Computed values

formula; space group; system; method; remark; result; experimental value
Hg3SeTe2; P3m1; -; PET-OMAD-S (machine-learned potential); -; lowest ω_opt(Γ) (< 0 if imaginary) 14.69 cm-1; -
NbSiC2; P3m1, no. 156; -1.2% uniaxial strain along [0001]; DFT (r2SCAN); -; avg. transverse strain εT 0.302 %; -
Sc3GaAl2N6; Amm2, no. 38; +1.2% biaxial strain in the (100) plane; DFT (r2SCAN); -; "hole effective mass (harmonic mean over directions) 0.424 m₀; E(ε) − E(0) 3.577 meV/atom; average in-plane normal stress (+ tensile, − compressive) 4.088 GPa"; -
strontium disilicide (SrSi2); P4_132, no. 213; -3% biaxial strain in the (111) plane; PET-OMat-S (machine-learned potential); -; "E(ε) − E(0) 17.54 meV/atom; average in-plane normal stress (+ tensile, − compressive) -4.031 GPa"; -
WTiO4; Cmmm, no. 65; +1% biaxial strain in the (010) plane; MACE-MPA-0 (machine-learned potential); doubtful: it relaxed to a cell whose proportions differ from the given one's by over 8%; atomic volume 11.7 Å^3/atom; -
MgCd3Te4; Amm2; -; HSE06@PBE; -; calculated band gap 1.63 eV; -
ordered Ga0.6Al0.4As; R3m, no. 160; -; r²SCAN+D4; -; calculated minimum direct energy gap 1.401 eV; Ga0.6Al0.4As (alloy, F-43m): band gap = 1.92 eV (film, 296 K, band-edge photoluminescence peak energy, composition by AES)
Sc2InGaO6; P-3m1; -; PW91; -; calculated minimum direct energy gap 2.215 eV; -
ordered Cd0.75Zn0.25F2; Cmmm, no. 65; -; DFT (PBEsol); doubtful; hole effective mass (harmonic mean over directions) 2.391 m₀; -
W12Pt2AgAl; P2/m, no. 10; -; DFT (PBE); -; "calculated density 17.74 g/cm^3; average nearest-neighbor distance 2.573 Å; unit cell dimension a 7.105 Å; unit-cell parameter b 5.041 Å; lattice constant c 7.139 Å; conventional unit cell angle β 90.10 deg"; -
ordered Si0.25Ge0.75C; P-43m, no. 215; +2% uniaxial strain along [001]; GFN1-xTB (tight binding); -; CBM effective mass 0.53 m₀; -
ordered MoSe0.75Te1.25; Pm, no. 6; -3% biaxial strain in the (001) plane; GLLB-SC; doubtful; CBM effective mass 0.45 m₀; -
RbCdGeAs2; P-1; -2.4% uniaxial strain along [100]; PET-MAD-S 1.6 (machine-learned potential); -; "E(ε) − E(0) 1.576 meV/atom; uniaxial stress (tension positive) -0.760 GPa"; -
Ta4AlC3; P63/mmc; -; DFT (r2SCAN); -; atomic volume 12.8 Å^3/atom; volume = 12.64 Å³/atom (293 K, diffraction)
rock-salt CrN; Fm-3m; -; DFT (PBEsol); not the ground state; atomic volume 8.3 Å^3/atom; volume = 8.92 Å³/atom (diffraction)
HfZr3O8; P-4m2; -; DFT (PBE); doubtful; hole effective mass (harmonic mean over directions) 1.602 m₀; -
half-Heusler NiZnSb; -; +1.5% uniaxial strain along [111]; rev-vdW-DF2; -; calculated band gap 0.00 eV; -
trigonal potassium germanium fluoride; -; +1.5% uniaxial strain along [0001]; DFT (r2SCAN); -; CBM effective mass 0.68 m₀; -
ScIn3O6; R3; -0.8% biaxial strain in the (0001) plane; PBE0; -; calculated minimum direct energy gap 4.389 eV; -
Ni5CuSn6; P-3m1, no. 164; -; DFT (PBEsol); -; lowest ω_opt(Γ) (< 0 if imaginary) 61.11 cm-1; -
gallium monotelluride (GaTe); -; ultrathin sheet, on the lattice of GaSe; DFT (PBE); -; conduction band minimum below the vacuum level 3.69 eV; -
wurtzite gallium mononitride; P6_3mc, no. 186; at 4 GPa; GW (G0W0 from PBEsol); -; calculated band gap 3.33 eV; GaN (2H, P63mc) at ambient pressure: band gap = 3.39 eV (300 K)
Al5P2As3; R3m; -1% biaxial strain in the (0001) plane; DFT (PBE); -; CBM effective mass 0.33 m₀; -
wurtzite aluminum monophosphide; -; -; DFT (r2SCAN); -; compression modulus 91 GPa; AlP (F-43m): bulk modulus = 95 GPa
Ti3NbCo8; P-4m2, no. 115; +1% uniaxial strain along [110]; DFT (PBEsol); -; "electronic density of states near the Fermi level (within about 0.4 eV) 1.429 states/eV per atom; E(ε) − E(0) 0.892 meV/atom; uniaxial stress (tension positive) 2.619 GPa"; -
ScBN2; P-6m2, no. 187; -; rev-vdW-DF2; without LO-TO splitting; top zone-centre optical mode 950 cm-1; -
1T-tantalum(IV) selenide; P-3m1, no. 164; -; vdW-DF-cx; -; electronic density of states near the Fermi level (within about 0.2 eV) 0.557 states/eV per atom; -
Ba2CuTeO6; I4/mmm, no. 139; -; hybrid DFT (HSE06); -; maximum local spin moment 0.789 Bohr magnetons; -
CdHg5Te6; C2, no. 5; +2% biaxial strain in the (001) plane; DFT (PBE); -; CBM effective mass 0.38 m₀; -
B2 AgMg; Pm-3m, no. 221; -; SevenNet-0 (machine-learned potential); -; formation enthalpy -0.23 eV atom⁻¹; formation enthalpy = -37.6 kJ/mol (B2)
Cs2Ba2Cl3I3; Pmmm, no. 47; -; DFT (PBE); -; "calculated density 3.192 g/cm^3; average nearest-neighbor distance 3.411 Å; unit cell dimension a 5.979 Å; unit-cell parameter b 6.506 Å; lattice constant c 13.74 Å; Ba-site bond length averaged over the 6 nearest neighbours 3.226 Å"; -
SnMoS2Se2; P-6m2, no. 187; +3% biaxial strain in the (0001) plane; DFT-LDA; -; "E(ε) − E(0) 23.01 meV/atom; average in-plane normal stress (+ tensile, − compressive) 5.912 GPa"; -